Calculated properties

We ran HSE on LiAgTe (F-43m, no. 216) and found that its volume is 24.1 Å³ per atom.
We ran r²SCAN on UMoB4 (P6/mmm) and found that its magnetic moment is 0.21 μB per atom.
We ran r²SCAN+rVV10 on Mo2In9S4 (P-3m1, no. 164) and found that its highest plasma frequency of any direction is 7.53 eV and its difference between the highest and the lowest plasma frequency is 6.53 eV.
We ran r²SCAN on PbZnF6 (R-3, no. 148) and found that its magnetic moment is 0.00 μB per atom.
We ran r²SCAN+rVV10 on RbBrF2 (R-3m, no. 166) and found that its density is 3.24 g/cm³, its energy above competing phases is -6 meV/atom and its cohesive energy is 2.91 eV/atom.
When lithium silicofluoride (P-31m, no. 162) is calculated with r²SCAN (remark: without LO-TO splitting), the highest zone-center phonon is 704 cm⁻¹.
We ran r²SCAN+rVV10 on ScCr3Se4S2 (C2/m) and found that its largest atomic moment is 2.85 μB, its magnetisation is 0.00 T and its lead of parallel spins over the best other order is -2.4 meV per magnetic atom.
When HgAl2O4 (Fd-3m, no. 227) is calculated with HSE, the volume is 10.8 Å³ per atom.
We ran r²SCAN+rVV10 on Re2Cu8Al5 (I4/mmm, no. 139) and found that its magnetic moment is 0.00 μB per atom.
Experimentally, KBiS2 (R-3m) has a volume of 27.18 Å³/atom (293 K, diffraction). When potassium bismuth disulfide (C2/c, no. 15) is calculated with r²SCAN+rVV10, the volume is 28.9 Å³ per atom.
When KAuS2 (C2/m, no. 12) (gap: HSE06, wavelength: 450, thickness: 500) is calculated with r²SCAN+rVV10 with independent particles and HSE06's gap, the spread of the onset of absorption between polarisations is 2.34 eV, the absorption coefficient at 450 nm is 1.63 per μm, the limiting solar efficiency of a film 500 nm thick is 6.7 % and the electronic permittivity by independent particles is 5.75.
We ran r²SCAN on lithium trisilicate (Pbcm, no. 57) and found that its electronic permittivity is 2.37.
We ran r²SCAN+rVV10 on MgZr2Te (Fm-3m) and found that its formation energy is -0.10 eV per atom.
We ran a learned potential, at 300 K with vibrations, on a structure that the potential relaxed and DFT didn't on Li4Pd7Ge6 (Im-3m, no. 229) and found that its volume at 300 K with vibrations by a learned potential is 15.39 Å³ per atom.
When CaPbTi2O6 (Pmn21, no. 31) is calculated with r²SCAN+rVV10, the density is 6.25 g/cm³, the energy above competing phases is 29 meV/atom and the cohesive energy is 6.25 eV/atom.
When Sr2AgPI2 (P63/mmc, no. 194) (start: r²SCAN) is calculated with GW (G0W0 from r²SCAN), the computed band gap is 1.80 eV.